DFT results

Ba<sub>2</sub>PbS<sub>3</sub> in #164, ordered P3m1 structure with 33% unlike-atom pairs | CAM-B3LYP | calculated VBM–CBM gap: 5.43 eV
GeMnO<sub>2</sub> in #36, ε<sub>biax</sub> = +2% in the (010) plane, all other strains zero | HSE06 | calculated VBM–CBM gap: 2.35 eV
L12-ordered CrPt<sub>3</sub>, biaxial ε<sub>∥</sub> = +3%, (110) plane | PBEsol | orbital part of the moment on the most strongly magnetic element: 0.177 Bohr magnetons | elastic strain energy: 35.44 meV per atom | average in-plane stress (tensile positive): 12.84 GPa
Al<sub>3</sub>Pt<sub>5</sub> in #55 | PBEsol | bulk modulus K: 224 GPa
Mn2CoPt2Ni3 in Amm2 | r2SCAN | magnetic moment: 1.54 μB per atom
In<sub>3</sub>Pt<sub>2</sub> in #164 | HSE06 | mean density of states in a window of roughly ±0.2 eV centred on E<sub>F</sub>: 0.201 states/eV per atom
Ga2Te3, sheet | PBEsol | CBM depth below vacuum: 4.46 eV
Br<sub>2</sub>Cl<sub>2</sub>MgRb<sub>2</sub> in #139 | PBEsol | enthalpy of formation: -1.92 eV per atom
SC16 gallium arsenide, ε_[111] = -1.5%, uniaxial | rSCAN | elastic strain energy: 1.836 meV per atom | uniaxial stress (tension positive): -1.849 GPa
Mo<sub>2</sub>N (dimolybdenum nitride) in #162 | LDA+SOC | mean density of states in a window of roughly ±0.2 eV centred on E<sub>F</sub>: 0.656 states/eV per atom
BeMnO<sub>2</sub> in #122, constrained to the BeMgO<sub>2</sub> lattice | PBEsol+U+SOC | highest spin moment of any atom: 4.533 Bohr magnetons | largest orbital moment magnitude on any atom: 0.000 Bohr magnetons
Ag<sub>2</sub>HgS<sub>3</sub>SeSn in #6 | SevenNet-0 (machine-learned potential) | enthalpy of formation: -0.18 eV per atom
AlInS<sub>2</sub>Se in #36, biaxial ε<sub>∥</sub> = -1.5%, (010) plane | HSE06+D3 | longest Al bond length in the first coordination shell: 2.382 Å | lattice strain Δd/d<sub>0</sub> of the (010) planes: 1.329 %
double perovskite Ba<sub>2</sub>DyO<sub>6</sub>Sb | GAM | magnetic moment: 0.50 μB per atom
C<sub>8</sub>H<sub>4</sub>N<sub>2</sub>S<sub>2</sub> in #14, pressurized to 4 GPa | LDA | calculated VBM–CBM gap: 2.48 eV
Mn<sub>3</sub>NbZn<sub>8</sub> in #156 | r2SCAN | magnetic moment: 0.79 μB per atom
ZnSiBiSb in I212121 | MACE-MPA-0 (machine-learned potential) | enthalpy of formation: 0.13 eV per atom
Sr4PdAu3 in Pmm2, +0.75% uniaxial strain along [001] | TM | calculated VBM–CBM gap: 0.00 eV
Fe5Te4 in I4/m | MACE-MPA-0 (machine-learned potential) | average volume per atom: 20.1 Å^3/atom
Hg<sub>2</sub>STe<sub>3</sub>Zn<sub>2</sub> in #160 | mBEEF | calculated VBM–CBM gap: 0.00 eV
MgS<sub>6</sub>SeZn<sub>6</sub> in #160, ε<sub>biax</sub> = +2% in the (0001) plane, all other strains zero | r2SCAN | electron band mass: 0.19 m_0
Hg<sub>4</sub>SeTe<sub>4</sub>Zn in #160, ε_[0001] = -1%, uniaxial | r2SCAN | lattice parameter a: 4.546 Å | unit cell dimension c: 55.00 Å | D<sub>calc</sub>: 7.373 g cm⁻³ | mean NN distance: 2.732 Å | shortest bond length from Hg to its first coordination sphere: 2.666 Å | longest Hg bond length in the first coordination shell: 2.834 Å
As<sub>2</sub>LaPd<sub>2</sub>Sr in #44 | r2SCAN | calculated VBM–CBM gap: 0.00 eV
Pb<sub>3</sub>SeTe<sub>2</sub> in #164 | LDA | average volume per atom: 30.6 Å^3/atom
H<sub>6</sub>Li<sub>3</sub>Re in #225 | SCAN+rVV10 | average volume per atom: 8.6 Å^3/atom
C10H6Tl2F4N4 in C2/m, at 3 GPa | HSE06+D3(BJ) (remark: without LO-TO splitting) | highest phonon wavenumber at q = 0 (without LO–TO splitting): 3306 cm^-1
Ga<sub>2</sub>Li<sub>2</sub>Se<sub>3</sub>Te in #5 | SevenNet-0 (machine-learned potential) | bulk modulus K: 30 GPa
Pb<sub>3</sub>Se<sub>2</sub>Te<sub>2</sub>Zn in #65 | LDA (remark: doubtful: it includes the strain energy of another functional's geometry) | enthalpy of formation: -0.36 eV per atom
Cu<sub>2</sub>Ru<sub>3</sub> in #166 | PBEsol | single-crystal elastic constant C33: 412.8 GPa | single-crystal elastic constant C44: 89.77 GPa | isotropic Poisson ratio (VRH): 0.311 | polycrystalline longitudinal sound velocity: 5.943 km/s | polycrystalline transverse sound velocity: 3.110 km/s | Debye temperature from elastic wave velocities: 442.4 K
Cu<sub>2</sub>O<sub>3</sub>Pb in #65, constrained to the CaCu<sub>2</sub>O<sub>3</sub> lattice | HSE06 | calculated VBM–CBM gap: 0.00 eV
Au<sub>4</sub>In in #74 | HSE06 | enthalpy of formation: -0.10 eV per atom
MoO3-II in P21/m | HSE06 | calculated min. direct gap: 4.135 eV | 50th-percentile optical transition energy: 7.120 eV [experiment: MoO3 (orthorhombic alpha-MoO3, Pnma): smallest direct gap = 3.2 eV (nanostructure, diffuse reflectance spectroscopy)]